Computed values

r²SCAN run on Pd2In [Fd-3m] finished: volume = 17.7 Å³ per atom
PBEsol+D3(BJ) run on KLiSe [#129] finished: volume = 22.3 Å³ per atom [experiment: volume = 24.62 Å³/atom (diffraction)]
MS-PBEl run on Lu2RhNi [#123] finished: volume = 18.2 Å³ per atom
GGA-PBEsol run on CaCo2SiSb [#107], biaxial ε_∥ = +1.2%, (001) plane finished: volume = 16.9 Å³ per atom
GGA-PBEsol run on ScGaAlN3 [#107] finished: volume = 9.7 Å³ per atom
r²SCAN run on Li2ZnSiSe2S2 [#5] finished: volume = 21.0 Å³ per atom
r²SCAN run on CdZn5S4Se2 [#156], under 1 GPa pressure finished: volume = 21.2 Å³ per atom
PET-OMAD-S (machine-learned potential) run on MgIn2GeN4 [#121], biaxial ε_∥ = -1%, (100) plane finished: volume = 13.5 Å³ per atom
HSE run on CsNaLiTaS4 [#82], under 4 GPa pressure finished: volume = 24.6 Å³ per atom
GGA-PBEsol run on Ba2CN2Br2 [C2/m], -1% biaxial strain in the (001) plane finished: volume = 25.7 Å³ per atom
GGA-PBEsol run on Co3Al2Ge2 [#71], biaxial ε_∥ = +1%, (100) plane finished: volume = 12.8 Å³ per atom
PET-OMAD-S (machine-learned potential) run on Be2CdZn2S5 [R3m], at 12 GPa finished: volume = 16.0 Å³ per atom
Tersoff (force field) run on wurtzite GaN [#186] finished: volume = 11.4 Å³ per atom [experiment: volume = 11.52 Å³/atom (diffraction)]
GGA-PBEsol run on Be3ZnSeTe3 [#160] finished: volume = 22.2 Å³ per atom
MS2 run on GaAlAsSb [#156], under 6 GPa pressure finished: volume = 23.8 Å³ per atom
r²SCAN run on AuInGe2O6 [#146] finished: volume = 10.7 Å³ per atom